CAM-B3LYP run on Ba2WO5 (space group Pnma), [001], [100] shear strain component = +1.5% finished: theoretical minimum direct band gap = 7.540 eV [measured: unstrained Ba2WO5 (Pnma): band gap 3.9 eV (powder, UV-vis diffuse reflectance)]
TASK run on Mg3Pb3Se2Te4 (space group P3m1), at the lattice parameters of Mg3Cd3Se2Te4 finished: theoretical minimum direct band gap = 1.369 eV
GW (G0W0 from PBEsol) run on Hf2GeSiO8 (space group P-4m2), (001) plane strained biaxially by +0.5% finished: theoretical minimum direct band gap = 5.388 eV
r2SCAN+D3(BJ) run on CH5NO2 (space group Pc), at 4 GPa finished: theoretical minimum direct band gap = 4.489 eV
MS0 run on Al6NP3As2 (space group Pm) finished: theoretical minimum direct band gap = 0.577 eV
B3PW91 run on CHCl3 (space group P63), under 8 GPa finished: theoretical minimum direct band gap = 6.673 eV
LC-ωPBE run on C11H24Cl6In2Te2 (space group P-1) finished: theoretical minimum direct band gap = 9.820 eV
vdW-DF-cx run on MgPbSSe (space group R3m), +2.4% uniaxial strain along [0001] finished: theoretical minimum direct band gap = 1.303 eV
r2SCAN+D3(BJ) run on Lu2CCl2 (space group R-3m), under 2 GPa finished: theoretical minimum direct band gap = 1.292 eV
RS-DDH run on Cs2AlGaC4O12 (space group P-1), ε = +2% along [100], all other strain components zero finished: theoretical minimum direct band gap = 7.915 eV, median photon energy of the optical transitions = 16.88 eV
r2SCAN run on Al5P3As2 (space group C2) finished: theoretical minimum direct band gap = 2.231 eV
rev-vdW-DF2 run on SeO2 (space group P21) finished: theoretical minimum direct band gap = 2.831 eV
TPSS run on Hf2ZrTiO8 (space group C2/m), ε_biax = +1.5% in the (001) plane, all other strains zero finished: theoretical minimum direct band gap = 2.575 eV
PBEsol run on CdPb4S3Se2 (space group I4/mmm) finished: theoretical minimum direct band gap = 0.651 eV
TASK run on GaAl3P2As2 (space group Amm2), (010) plane strained biaxially by -1.6% finished: theoretical minimum direct band gap = 2.128 eV
sX-LDA run on SrHOCl (space group P63mc), +2.25% biaxial strain in the (11-20) plane, other dimensions held finished: theoretical minimum direct band gap = 5.803 eV
HSE06 run on NaAlS2 (space group R-3m) finished: theoretical minimum direct band gap = 2.052 eV
r2SCAN+D3(BJ) run on AlInSi2S6 (space group P312) finished: theoretical minimum direct band gap = 2.504 eV
HSE06 run on Ba2SrZr2TiO9 (space group P-3m1), at the lattice parameters of Ba2SrZr2PbO9 finished: theoretical minimum direct band gap = 4.114 eV, directional harmonic mean hole mass ⟨1/mh*⟩⁻¹ = 1.258 m_0
HSE06 run on Pb3Cd2S5 (space group R3m), on the lattice of Pb3Zn2S5 finished: theoretical minimum direct band gap = 1.576 eV
HSE06 run on Mg2Zn3S2O3 (space group P1) finished: theoretical minimum direct band gap = 2.961 eV
TPSSh run on PbHgSeTe (space group P3m1) finished: theoretical minimum direct band gap = 0.281 eV
DD-RSH-CAM run on C6H4BrNO (space group P21), under 1 GPa finished: theoretical minimum direct band gap = 3.835 eV
r2SCAN+rVV10 run on GeSb6S10 (space group R-3m), (0001) plane strained biaxially by +3% finished: theoretical minimum direct band gap = 0.465 eV